{"compound": "Ba3Dy2P4S16", "space_group": "Pbcn", "method": "r2SCAN+D3", "volume per atom [A^3/atom]": 25, "experiment": "volume 24.72 Å³/atom (293 K, diffraction)"}
{"compound": "ilmenite NaBiO₃", "space_group": "R3̄, no. 148", "method": "BEEF-vdW", "volume per atom [A^3/atom]": 15, "experiment": "volume 14.31 Å³/atom (diffraction)"}
{"compound": "beta-CdP2", "space_group": "P43212", "method": "revPBE+D3", "volume per atom [A^3/atom]": 22, "experiment": "volume 23.04 Å³/atom (diffraction)"}
{"compound": "fcc Al", "method": "vdW-DF-cx", "volume per atom [A^3/atom]": 16, "experiment": "volume 16.41 Å³/atom (diffraction)"}
{"compound": "PbAlO(BO₃)", "space_group": "Pnma, no. 62", "method": "r2SCAN0", "volume per atom [A^3/atom]": 11, "experiment": "volume 11.33 Å³/atom (diffraction)"}
{"compound": "Heusler Co₂VGa", "method": "BLYP", "volume per atom [A^3/atom]": 12, "experiment": "volume 12.08 Å³/atom (diffraction)"}
{"compound": "chalcopyrite CdSnAs₂", "method": "AM05", "volume per atom [A^3/atom]": 28}
{"compound": "perovskite SmCrO₃", "method": "DFT (LDA)", "volume per atom [A^3/atom]": 11, "experiment": "SmCrO3 (Pm-3m): volume 11.50 Å³/atom (diffraction)"}
{"compound": "wurtzite CdS", "method": "vdW-DF2", "volume per atom [A^3/atom]": 28, "experiment": "volume 25.12 Å³/atom (diffraction)"}
{"compound": "CdSb", "space_group": "Pbca, no. 61", "method": "r2SCANh", "volume per atom [A^3/atom]": 29, "experiment": "volume 28.46 Å³/atom (diffraction)"}
{"compound": "PdSe", "space_group": "P4₂/mbc, no. 135", "method": "r2SCAN-L", "volume per atom [A^3/atom]": 20, "experiment": "volume 19.50 Å³/atom (153 K, diffraction)"}
{"compound": "Sb2O3", "space_group": "Fd-3m", "method": "DFT (LDA)", "volume per atom [A^3/atom]": 16, "experiment": "volume 17.10 Å³/atom (diffraction)"}
{"compound": "B2 ScRu", "space_group": "Pm-3m", "method": "LAK", "volume per atom [A^3/atom]": 17, "experiment": "volume 16.43 Å³/atom (diffraction)"}
{"compound": "HgIn₂Se₄", "space_group": "I4̄, no. 82", "method": "optB88-vdW", "volume per atom [A^3/atom]": 30, "experiment": "volume 28.00 Å³/atom (diffraction)"}
{"compound": "LiMgVO₄", "space_group": "Cmcm, no. 63", "method": "B3LYP", "volume per atom [A^3/atom]": 11, "experiment": "volume 10.80 Å³/atom (293 K, diffraction)"}
{"compound": "K₂AgVS₄", "space_group": "Fddd, no. 70", "method": "PBE0", "volume per atom [A^3/atom]": 27, "experiment": "volume 26.18 Å³/atom (diffraction)"}
{"compound": "Ca4LaO(BO3)3", "space_group": "Cm", "method": "HSEsol", "volume per atom [A^3/atom]": 13, "experiment": "volume 13.01 Å³/atom (diffraction)"}
{"compound": "C15 ZrV₂", "method": "r2SCANh", "volume per atom [A^3/atom]": 18, "experiment": "volume 17.23 Å³/atom (diffraction)"}
{"compound": "hexagonal La2O2S", "space_group": "P-3m1", "method": "rev-vdW-DF2", "volume per atom [A^3/atom]": 20, "experiment": "volume 19.70 Å³/atom (diffraction)"}
{"compound": "BaSn₂S₅", "space_group": "Pccn, no. 56", "method": "MS2", "volume per atom [A^3/atom]": 26, "experiment": "volume 25.21 Å³/atom (293 K, diffraction)"}
{"compound": "C15 HoIr₂", "method": "vdW-DF2", "volume per atom [A^3/atom]": 19, "experiment": "volume 17.51 Å³/atom (diffraction)"}
{"compound": "Cs₂Hg₆S₇", "space_group": "P4₂nm, no. 102", "method": "vdW-DF3-opt2", "volume per atom [A^3/atom]": 28, "experiment": "volume 27.62 Å³/atom (215 K, diffraction)"}
{"compound": "body-centered tetragonal NbO₂", "space_group": "I4₁/a, no. 88", "method": "PET-MAD (a learned potential that was trained on r2SCAN), at its own relaxed structure and not DFT's", "volume per atom [A^3/atom]": 12, "experiment": "volume 11.59 Å³/atom (diffraction)"}
{"compound": "NiCO3", "space_group": "R-3c", "method": "PBEsol, at 300 K with vibrations, on the crystal relaxed again in that", "volume per atom [A^3/atom]": 9, "experiment": "volume 9.05 Å³/atom (diffraction)"}
{"compound": "AuSe", "space_group": "C2/m, no. 12", "method": "r2SCAN+D4", "volume per atom [A^3/atom]": 24, "experiment": "volume 23.02 Å³/atom (diffraction)"}
{"compound": "LaCu₂", "space_group": "P6/mmm, no. 191", "method": "vdW-DF3-opt2", "volume per atom [A^3/atom]": 20, "experiment": "volume 20.81 Å³/atom (diffraction)"}
{"compound": "TlAgSe2", "space_group": "P-31m", "method": "vdW-DF-cx", "volume per atom [A^3/atom]": 28, "experiment": "volume 28.01 Å³/atom (diffraction)"}
{"compound": "Ni₂SiO₄ spinel", "method": "DFT (LDA)", "volume per atom [A^3/atom]": 9, "experiment": "volume 9.30 Å³/atom (293 K, diffraction)"}
{"compound": "B19 MoPt", "method": "optB86b-vdW", "volume per atom [A^3/atom]": 15}
{"compound": "elpasolite Cs₂AgSbCl₆", "method": "revPBE", "volume per atom [A^3/atom]": 34, "experiment": "volume 30.32 Å³/atom (213 K, diffraction)"}
{"compound": "Mn₄Nb₂O₉", "space_group": "P3̄c1, no. 165", "method": "r2SCAN+U", "volume per atom [A^3/atom]": 12, "experiment": "volume 10.96 Å³/atom (diffraction)"}
{"compound": "C15 HfV₂", "space_group": "Fd3̄m, no. 227", "method": "HSE06+D3", "volume per atom [A^3/atom]": 16, "experiment": "volume 16.54 Å³/atom (diffraction)"}